Computed values

Formula; Symmetry; Case; Theory; Remark; Result; measured
tetragonal LiAg2Sn; P4/mmm, tetragonal; -; MACE-MPA-0 (machine-learned potential); -; atomic volume 18.8 Å³ per atom; LiAg2Sn (Fm-3m): volume = 17.90 Å³/atom (293 K, diffraction)
monoclinic SnHgSeTe; Pm, monoclinic; +0.8% biaxial strain parallel to (100); rVV10; -; "energy relative to the unstrained structure 0.536 meV per atom; average in-plane stress (tensile positive) 0.367 GPa"; -
trigonal Sn3ZrS4Se4; P-3m1, trigonal; -; PET-OMAD-S+D3(BJ) (machine-learned potential); -; bulk modulus B 44 GPa; -
orthorhombic RuWO5; Pmma, orthorhombic; -; PET-OMat-S (machine-learned potential); -; lowest optical-branch frequency at the BZ center (negative for an imaginary mode) 89.80 cm⁻¹; -
Si6CGe5; P3m1; +1.6% biaxial strain in the (0001) plane; DFT (PBE); -; out-of-plane strain ε⊥ for the (0001) orientation -0.581 %; -
monoclinic FeCrB7C; Pm, monoclinic; -; DFT (PBE); doubtful: it includes the strain energy of another functional's geometry; E_form -0.09 eV atom⁻¹; -
tetragonal Li2SrGa2; I4/mmm, tetragonal; -; DFT (PBEsol); -; lowest optical-branch frequency at the BZ center (negative for an imaginary mode) 74.10 cm⁻¹; -
CdTiCl6; -; nanosheet; RPBE; without LO-TO splitting; top zone-centre optical mode 346 cm⁻¹; -
rhombohedral CoNi3Si4; R3, rhombohedral; shear strain of +6.75% between the [0001] and [11-20] directions; r2SCAN meta-GGA; -; N(E) within ~0.2 eV of EF 0.281 states/eV per atom; -
orthorhombic zinc gallium telluride; Aem2, orthorhombic; -; DFT (PBE); -; "D_calc 5.386 g cm⁻³; average nearest-neighbour interatomic distance 2.656 Å; lattice parameter along the a axis 8.578 Å; b-axis lattice constant 8.571 Å; c-axis length 12.00 Å"; ZnGa2Te4 (phase not stated): density = 5.67 g/cm³ (structure assignment uncertain)
t-hafnia; -; -; DFT (PBEsol); -; "lattice parameter along the a axis 3.565 Å; c-axis length 5.144 Å; D_calc 10.69 g cm⁻³; average nearest-neighbour interatomic distance 2.067 Å; shortest center-to-vertex distance in the Hf coordination polyhedron 2.067 Å; longest Hf–X distance (X = first-shell neighbor) 2.346 Å"; HfO2 (phase not stated): density = 10.108 g/cm³ (X-ray diffraction)
orthorhombic Ba2CdHgS4; Pmn21, orthorhombic; -; MACE-MPA-0 (machine-learned potential); -; atomic volume 28.8 Å³ per atom; -
trigonal magnesium silicon nitride; P3m1, trigonal; -; MACE-MPA-0 (machine-learned potential); -; atomic volume 11.0 Å³ per atom; -
double perovskite cesium silver indium bromide; Fm-3m, cubic; -; PET-OMat-S (machine-learned potential); -; "aggregate compressional wave velocity VP 2.711 km/s; isotropic aggregate VS 1.360 km/s; Debye temperature derived from elastic moduli 138.5 K"; -
trigonal Si3Ge2Sn; P3m1, trigonal; -0.5% biaxial strain parallel to (0001); r2SCAN meta-GGA; -; out-of-plane strain ε⊥ for the (0001) orientation 0.203 %; -
tetragonal TiSi2C3; I-4m2, tetragonal; +1% biaxial strain parallel to (001); DFT-LDA; -; calculated energy band gap 0.80 eV; -